Compound & Symmetry & System & lab value & Method & Remark & Result \\
\hline
NiCuSn & Imma & at 4.5 GPa & - & HSE03 & - & near-Fermi-level density of states (DOS, window half-width ≈ 0.2 eV) 0.357 states/eV per atom \\
Ta2MoPt & P4/mmm & - & - & HSE06 & without LO-TO splitting & highest phonon wavenumber at q = 0 (without LO–TO splitting) 245 cm-1 \\
orthorhombic AlGa4P2As3 & Imm2 & - & - & r²SCAN+rVV10 & - & calculated lowest direct bandgap 1.553 eV \\
triclinic C12H4F4Cl2O2 & P-1 & - & - & rVV10 & - & calculated lowest direct bandgap 1.370 eV \\
rhombohedral Ga3In4P6Sb & R3m & - & - & HSE06 & - & CBM effective mass 0.09 m_0 \\
VCu3 & Pm-3m & - & - & LDA (VWN) & - & magnetic moment per atom 0.71 μ_B/atom \\
Y3Co7Pt2 & R-3m & - & - & r²SCAN+rVV10 & - & magnetic moment per atom 0.83 μ_B/atom \\
Ba3In2O6 & I4/mmm & -1.6% biaxial strain in the (001) plane & unstrained Ba3In2O6 (I4/mmm): a = 4.192, c = 21.689 Å (diffraction) & r2SCAN & - & lattice parameter a 4.140 angstrom; cell length c 21.92 angstrom; crystallographic density D_x 6.521 g cm⁻³; average nearest-neighbor distance 2.251 angstrom; shortest center-to-vertex distance in the O coordination polyhedron 2.097 angstrom; longest O–X distance (X = first-shell neighbor) 2.113 angstrom \\
monoclinic Ni5Co & C2/m & ε_biax = -1% in the (001) plane & - & PBEsol+DMFT & - & largest screened d-shell local moment in the paramagnetic phase 1.243 μB; highest instantaneous on-site magnetic moment of the d electrons 1.737 μB; mass enhancement m*/m 2.437 \\
rhombohedral SnU & R-3m & [0001] axis strained by +2.4%, remaining dimensions unchanged & - & MACE-MPA-0 (machine-learned potential) & - & lowest zone-center optical phonon frequency (negative if imaginary) 69.31 cm-1 \\
CaLaAgS2Se & Cmcm & - & - & OFR2 & doubtful & direction-averaged hole mass m_h (harmonic mean) 1.056 m_0 \\
tetragonal Au3Ta5 & P4/mmm & lattice fixed to that of Zr5Au3 & - & HSE06 & - & near-Fermi-level density of states (DOS, window half-width ≈ 0.2 eV) 0.955 states/eV per atom \\